Calculated properties

ordered Ru3Zn2Si0.5Ge0.5 (C2/m) by SevenNet-l3i5 (machine-learned potential) → atomic volume 14 Å^3/atom
BaHfN2 (barium hafnium nitride) (P4/nmm) by mBEEF → theoretical direct band gap 1.710 eV [experiment: smallest direct gap = 2.18 eV (298 K, diffuse reflectance)]
Zn3S2Se (P63mc) by GGA-PBEsol (remark: without LO-TO splitting) → top zone-centre optical mode 335 cm^-1
intermetallic MnFe2Ni (R-3m) by optB86b-vdW → magnetization M 2.2 μ_B/atom
ordered CdSnAs0.5Sb1.5 (C2), [100] axis strained uniaxially by +3% by GAM → energy difference ΔE with respect to the unstrained lattice 3.751 meV atom⁻¹, σ_uniaxial (tensile > 0) 1.178 GPa
Sr3NF3 (Pm-3m) by r²SCAN → atomic volume 20 Å^3/atom
intermetallic TiPtNiZn (I-4m2), [100] axis strained by -2.25%, remaining dimensions unchanged by HSE06 → energy difference ΔE with respect to the unstrained lattice 4.941 meV atom⁻¹, σ_uniaxial (tensile > 0) -5.336 GPa
SrMn2P2 (strontium manganese phosphide) (P-3m1), same cell size and shape as CaMn2P2 by r²SCAN (remark: doubtful) → lowest Γ-point phonon frequency excluding acoustic modes (imaginary reported as negative) 140.1 cm^-1
LaTaN2S (P4mm) by SCAN+rVV10 (remark: doubtful) → mh* (harmonic average over directions) 2.636 mₑ
Mg4ZnSe5 (R3m) by vdW-DF-cx (remark: doubtful: it includes the strain energy of another functional's geometry) → ΔEf -1.1 eV per atom
intermetallic NbGa (Cmmm) by GGA-PBEsol → atomic volume 16 Å^3/atom
intermetallic Nb3VAu4 (I4/mmm) by PET-OMat-S (machine-learned potential) → G_Hill 60.72 GPa, isotropic Young's modulus in the Voigt–Reuss–Hill (VRH) scheme 161.1 GPa, maximum zone-centre vibrational frequency of the computational cell 198.8 cm^-1, enthalpy of mixing ΔH_mix from the P4/mmm end members NbAu and VAu 17.07 meV atom⁻¹, Poisson's ratio from the Hill-averaged bulk and shear moduli 0.326, longitudinal sound velocity vl (polycrystalline) 4.186 km s⁻¹
osbornite (titanium mononitride), biaxially strained by -2.4% in the (111) plane by HISS → atomic volume 9 Å^3/atom [experiment: unstrained TiN (Fm-3m): volume = 9.51 Å³/atom (diffraction)]
ZnInGaTe4 (zinc indium gallium telluride) (I-4) by HSE06 → theoretical band gap 1.4 eV
Cd2ZnSe3 (cadmium zinc selenide) (Cc) by HSE06 → avg. distance from Zn to its 4 NNs 2.482 Å
MnP-type ZrTe (Pnma) by r²SCAN → atomic volume 25 Å^3/atom [experiment: volume = 24.20 Å³/atom (293 K, diffraction)]